InAs (I-4m2) (with -1% equibiaxial strain applied parallel to (001)) was studied in DFT (PBE), where its lattice constant a equals 4.322 Å and its lattice constant c equals 6.272 Å.
Within DFT (PBE), SnTiO4 (Cmmm) is found to have a lattice constant a of 6.706 Å, a lattice constant b of 6.731 Å, a lattice constant c of 3.098 Å, a density of 5.476 g/cm³, a mean distance to the nearest neighbour of 2.001 Å and a mean distance from Ti to its 6 nearest neighbours of 1.989 Å.
A Ti dopant on a Nb site in Ba3MgNb2O9 (P-3m1) (with 16.7% titanium) was studied in DFT (r2SCAN), where its lattice constant a equals 5.773 Å, its lattice constant c equals 7.086 Å, its mean distance from the doped site to its 6 nearest neighbours equals 2.009 Å and its change in volume per atom equals -0.444 %.
Within PBE+D3(BJ), a Sb dopant on a Te site in Sn2SSe2Te (P3m1) (1 in every 4, with -1% equibiaxial strain parallel to (0001) in the ordered crystal's frame) is found to have a lattice constant a of 3.816 Å, a lattice constant c of 12.15 Å, a mean distance from the doped site to its 3 nearest neighbours of 3.019 Å and a change in volume per atom of -0.138 %.
Within DFT (PBEsol), RbLiS (P4/nmm) is found to have a lattice constant a of 4.366 Å and a lattice constant c of 7.194 Å. Measurements on RbLiS (P4/nmm) find a = 4.424, c = 7.255 Å (diffraction).
Within DFT (r2SCAN), a C dopant on a B site in LaRu2Al2B (P4/mmm) (with 25% carbon) is found to have a lattice constant a of 4.194 Å, a lattice constant c of 5.688 Å, a mean distance from the doped site to its 4 nearest neighbours of 2.045 Å and a change in volume per atom of -0.750 %.
V substituting for Nb in NbWS3Se (P3m1) (1 in 4) was studied in PBE+D3(BJ), where its lattice constant a equals 3.234 Å, its lattice constant c equals 12.20 Å, its mean distance from the doped site to its 6 nearest neighbours equals 2.436 Å and its change in volume per atom equals -1.185 %.
Within DFT (PBEsol), chalcopyrite CdSnAs2 is found to have a lattice constant a of 6.109 Å, a lattice constant c of 12.01 Å, a density of 5.644 g/cm³, a mean distance to the nearest neighbour of 2.628 Å and a shortest distance between two atoms of 2.626 Å. When it is measured, a = 6.089, c = 11.925 Å (chalcopyrite, 298 K) and the density is 5.72 g/cm³ (chalcopyrite).
Within DFT-LDA, SiO2 (C2221) is found to have a lattice constant a of 4.912 Å, a lattice constant b of 8.848 Å, a lattice constant c of 8.141 Å, a density of 2.256 g/cm³, a mean distance to the nearest neighbour of 1.607 Å and a shortest distance between two atoms of 1.602 Å. Experiment gives it a = 5.034, b = 8.755, c = 8.212 Å (diffraction, on the paper's own axes) and a density of 2.26 g/cm³ (α-tridymite).
In2CO (P3m1) was studied in DFT (PBE), where its lattice constant a equals 3.701 Å and its lattice constant c equals 5.751 Å.
orthorhombic PtSi was studied in DFT (PBEsol), where its lattice constant a equals 5.580 Å, its lattice constant b equals 3.604 Å, its lattice constant c equals 5.925 Å, its density equals 12.44 g/cm³, its mean distance to the nearest neighbour equals 2.423 Å and its shortest distance between two atoms equals 2.423 Å. In the lab, PtSi (Pnma) shows a = 5.595, b = 3.603, c = 5.932 Å (diffraction, on the paper's own axes) and a density of 12.4 g/cm³ (orthorhombic, 298 K).
Within DFT (r2SCAN), a Br dopant on a Cl site (4-fold site) in Rb3Cr2Cl9 (P63/mmc) (1 out of 18) is found to have a lattice constant a of 7.047 Å, a lattice constant c of 17.85 Å, a mean distance from the doped site to its 2 nearest neighbours of 2.604 Å and a change in volume per atom of 1.044 %.
A C dopant on a N site in Mg2SnSiN4 (I-4) (1 out of 16) was studied in DFT (PBE), where its lattice constant a equals 4.753 Å, its lattice constant c equals 8.934 Å, its mean distance from the doped site to its nearest neighbour equals 1.854 Å and its change in volume per atom equals 1.115 %.
An O dopant on a N site (next to 2 Ge and 1 Si) in Ge3Si3N8 (R3) (1 out of 16) was studied in DFT (PBE), where its lattice constant a equals 9.492 Å, its lattice constant c equals 5.818 Å, its mean distance from the doped site to its 3 nearest neighbours equals 1.930 Å and its change in volume per atom equals 1.580 %.
I substituting for S (site 1 of 3) in Hf2ZrS6 (P-3m1) (1 in 24) was studied in PBE+D3(BJ), where its lattice constant a equals 3.614 Å, its lattice constant c equals 17.55 Å, its mean distance from the doped site to its 3 nearest neighbours equals 2.924 Å and its change in volume per atom equals 1.973 %.
Within rVV10, Cu substituting for Sn in SnPbSeTe (R3m) (1 in 7) is found to have a lattice constant a of 4.452 Å, a lattice constant c of 22.30 Å, a mean distance from the doped site to its 6 nearest neighbours of 3.122 Å and a change in volume per atom of -2.252 %.
Within DFT (r2SCAN), Li substituting for Zn in AlGaZnO4 (Imma) (1 in 4) is found to have a lattice constant a of 5.724 Å, a lattice constant b of 5.843 Å, a lattice constant c of 8.213 Å, a mean distance from the doped site to its 4 nearest neighbours of 1.968 Å and a change in volume per atom of -0.561 %.
Within DFT (r2SCAN), a Bi dopant on a Sn site in chalcopyrite ZnSnP2 (I-42d) (1 out of 8) is found to have a lattice constant a of 5.671 Å, a lattice constant c of 11.37 Å, a mean distance from the doped site to its 4 nearest neighbours of 2.686 Å and a change in volume per atom of 1.295 %.
NbSi2C3 (P3m1) was studied in DFT (PBEsol), where its lattice constant a equals 3.149 Å, its lattice constant c equals 8.058 Å, its density equals 4.441 g/cm³, its mean distance to the nearest neighbour equals 1.927 Å and its shortest distance between two atoms equals 1.902 Å.
Pb substituting for Ag in AgCuAl3 (P3m1) (1 in 6) was studied in DFT (r2SCAN), where its lattice constant a equals 4.208 Å, its lattice constant c equals 5.367 Å, its mean distance from the doped site to its 11 nearest neighbours equals 3.075 Å and its change in volume per atom equals 3.241 %.
Within DFT (PBEsol), ZrCu5 (F-43m) is found to have a lattice constant a of 6.797 Å. Measurements on ZrCu5 (F-43m) find a = 6.87 Å.
Hf5C2N3 (C2/m) was studied in DFT (r2SCAN), where its lattice constant a equals 5.614 Å, its lattice constant b equals 3.236 Å and its lattice constant c equals 13.31 Å.
Within DFT (PBEsol), NaLiTa2O6 (R3) is found to have a lattice constant a of 5.344 Å, a lattice constant c of 13.73 Å, a density of 7.157 g/cm³, a mean distance to the nearest neighbour of 1.992 Å and a mean distance from Ta to its 6 nearest neighbours of 1.987 Å.
Zn substituting for Li in antifluorite Li2S (Fm-3m) (1 in 32) was studied in DFT (r2SCAN), where its lattice constant a equals 5.719 Å, its mean distance from the doped site to its 4 nearest neighbours equals 2.604 Å and its change in volume per atom equals 1.514 %.